{"compound": "SrLaRu2O6", "space_group": "Pmn2_1", "method": "r²SCAN", "atomic volume [A^3/atom]": 12}
{"compound": "SbS", "space_group": "P-3m1", "system": "temperature: 300", "method": "scattering in proportion to the density of states in r²SCAN with spin-orbit coupling", "thermopower of the undoped material at 300 K with DOS-proportional scattering [μV K⁻¹]": -109}
{"compound": "Ti2N2ICl", "space_group": "Pmma", "system": "wavelength: 850, thickness: 1500, diameter: 30, bias: 3, gap: HSE06, bands: hse06", "method": "a photodiode's simulation (drift-diffusion, with HSE06's gap and carriers and r²SCAN+rVV10's spectrum)", "quantum efficiency at a wavelength of 850 nm [%]": 96, "J_sat [A/cm²]": 1997.3}
{"compound": "NiSi3P4", "space_group": "I-42m", "method": "r²SCAN", "atomic volume [A^3/atom]": 17, "measured": "volume 17.22 Å³/atom (diffraction)"}
{"compound": "Ba2AuO3", "space_group": "C2/m", "method": "r²SCAN with independent particles and HSE06's gap, at long wavelengths", "static birefringence Δn (IPA)": 0.430, "index of refraction n(λ → ∞) at the independent-particle level": 2.29}
{"compound": "BaRu2O8", "space_group": "C2/m", "method": "r²SCAN", "K0 [GPa]": 31}
{"compound": "YBiZrO4Cl2", "space_group": "I4mm", "method": "r²SCAN+rVV10", "total magnetic moment per atom [μ_B/atom]": 0.0}
{"compound": "SmPd5Ag4", "space_group": "P4/mmm", "method": "r²SCAN", "remark": "4f moments left out", "total magnetic moment per atom [μ_B/atom]": 0.0}
{"compound": "Cu21OTe16", "space_group": "Pm", "method": "r²SCAN, for the best-conducting or the mean polarisation", "remark": "above a zero of ε1 at 1.87 eV that is too damped to count", "lowest plasmon energy (best-conducting or mean polarization) [eV]": 15.79}
{"compound": "Pd3Ga", "space_group": "Pm-3m", "method": "r²SCAN", "density [g/cm3]": 11.02, "E_coh per atom [eV atom⁻¹]": 4.23, "total DOS at the Fermi energy [per eV per atom]": 0.827}
{"compound": "Mg2Sn2AsP3", "space_group": "C2", "method": "r²SCAN+rVV10", "total magnetic moment per atom [μ_B/atom]": 0.0}
{"compound": "Cd4Mn5Te9", "space_group": "I-4m2", "method": "r²SCAN+rVV10", "maximum local moment m_max [μ_B]": 4.39, "spontaneous magnetization [T]": 0.00, "E(lowest non-FM order) − E(FM) [meV per magnetic atom]": -68.1}